formula & space group & system & observed & theory & remark & result \\
\hline
Cr2NiCu & P4/mmm & - & - & GGA-PBEsol & - & mean atomic volume 11.1 Å3/atom \\
tetragonal La$_{4}$AsSe$_{7}$ & P$\bar{4}$m2 & with the lattice vectors of La$_{4}$AsTe$_{7}$ & - & LDA & - & density of states N(E) averaged over approximately E$_{F}$ ± 0.4 eV 0.225 states/eV per atom \\
hexagonal AuRhS$_{2}$ & P6$_{3}$/mmc & - & - & r²SCAN & doubtful & calculated minimum direct energy gap 1.225 eV \\
monoclinic AgCdAlTe$_{3}$ & Cm & - & - & GGA-PBEsol & - & mean atomic volume 31.4 Å3/atom \\
ordered SnSe$_{0.5}$Te$_{0.5}$ & - & nanosheet, ε$_{biax}$ = -1% in plane & - & r²SCAN & - & E$_{vac}$ − E$_{VBM}$ 4.27 eV \\
trigonal CoPtNi$_{2}$Si$_{5}$ & P3m1 & - & - & RPA@r2SCAN & - & ΔH$_{f}$ -0.25 eV atom⁻¹ \\
ScAl4B3N8 & P3m1 & - & - & r²SCAN & - & density of states N(E) averaged over approximately E$_{F}$ ± 0.4 eV 0.241 states/eV per atom \\
cubic CaPb$_{3}$ & Pm$\bar{3}$m & - & volume = 29.25 Å³/atom (diffraction) & PET-OMAD-S (machine-learned potential) & - & mean atomic volume 28.7 Å3/atom \\
tetragonal Au$_{6}$InSb & I4/mmm & - & - & HSE & - & ΔH$_{f}$ -0.04 eV atom⁻¹ \\
orthorhombic CsKHgPb & Ama2 & - & - & r²SCAN & - & lowest zone-center optical phonon frequency (negative if imaginary) 29.71 cm-1 \\
tetragonal CrIr$_{2}$Zn & P4/mmm & - & - & vdW-DF-cx & - & mean atomic volume 13.3 Å3/atom \\
monoclinic CuCdAlSe$_{3}$ & Cm & - & - & r²SCAN & - & ΔH$_{f}$ -0.74 eV atom⁻¹ \\